Calculated properties

With r2SCAN, we obtain for Mg4Pt2GaGe (P4/mmm) an average volume per atom of 16.5 Å³/atom.

Calculations on NiSnO₃ (R3̄, #148) with r²SCAN+U yield an average volume per atom of 11.2 Å³/atom.

Calculations on Ca₂Pd₆As₅ (I4/mmm, #139) with r2SCAN yield an average volume per atom of 18.4 Å³/atom.

Calculations on Hf₂CoIn (P4/mmm, #123) with PBEsol yield an average volume per atom of 18.1 Å³/atom.

With r²SCAN+rVV10, we obtain for TaNbMo (Fmm2, #42) an average volume per atom of 17.0 Å³/atom.

With r2SCAN, we obtain for Fe7GaAl4 (P-3m1) an average volume per atom of 12.6 Å³/atom.

Calculations on Zr₂₁S₈ (I4/m, #87) with r2SCAN yield an average volume per atom of 19.8 Å³/atom.

With r2SCAN, we obtain for La₃In₇ (Cmmm, #65) an average volume per atom of 27.7 Å³/atom.

With r2SCAN, we obtain for LiGeTe₂ (P1̄, #2) an average volume per atom of 29.4 Å³/atom.

With r2SCAN, we obtain for rhombohedral V₂O₃ an average volume per atom of 9.9 Å³/atom. Experiment gives V2O3 (R-3c) a volume of 9.88 Å³/atom (diffraction).

With r2SCAN, we obtain for Ru2Sn3 (Pbcn) an average volume per atom of 19.1 Å³/atom. In the lab, Ru2Sn3 (P-4c2) shows a volume of 18.88 Å³/atom (diffraction).

With r2SCAN, we obtain for Ho3ScO6 (Ia-3) an average volume per atom of 13.9 Å³/atom.

Calculations on Cu₂SiS₃ (Cmc2₁, #36) with r²SCAN+rVV10 yield an average volume per atom of 17.2 Å³/atom.

With PBEsol, we obtain for SrCaTl (Pnma, #62) an average volume per atom of 34.6 Å³/atom.

With r2SCAN, we obtain for AgReF6 (P42/mcm) an average volume per atom of 14.5 Å³/atom.

Calculations on ZnAlSbS (R3m, #160) with r²SCAN+rVV10 yield an average volume per atom of 24.4 Å³/atom.

With r2SCAN, we obtain for DyRu₂Si₂ (I4/mmm, #139) an average volume per atom of 16.5 Å³/atom. As measured, it has a volume of 16.04 Å³/atom (diffraction).

With r²SCAN+U, we obtain for TlCrP₂O₇ (P2₁/c, #14) an average volume per atom of 13.3 Å³/atom. In experiments on it, the volume is 13.25 Å³/atom (diffraction).

With r2SCAN, we obtain for Ca₃NiGe₃ (C2/m, #12) an average volume per atom of 21.8 Å³/atom.

Calculations on TbCuS₂ (P2₁/c, #14) with r2SCAN yield an average volume per atom of 18.6 Å³/atom. Experimentally, TbCuS2 (P21/c) has a volume of 18.56 Å³/atom (diffraction).

Calculations on K₂MnV₄O₁₂ (P2₁/c, #14) with r²SCAN+U yield an average volume per atom of 16.1 Å³/atom. Experimentally, K2MnV4O12 (P21/c) has a volume of 16.21 Å³/atom (diffraction).

Calculations on Mg₂AgAlPo₄ (I4̄2m, #121) with r2SCAN yield an average volume per atom of 35.4 Å³/atom.

Calculations on Zr6CdTl (Fm-3m) with r2SCAN yield an average volume per atom of 22.2 Å³/atom.

Calculations on Sr₃SiO (Pnma, #62) with r2SCAN yield an average volume per atom of 25.6 Å³/atom. Measurements on it find a volume of 25.54 Å³/atom (diffraction).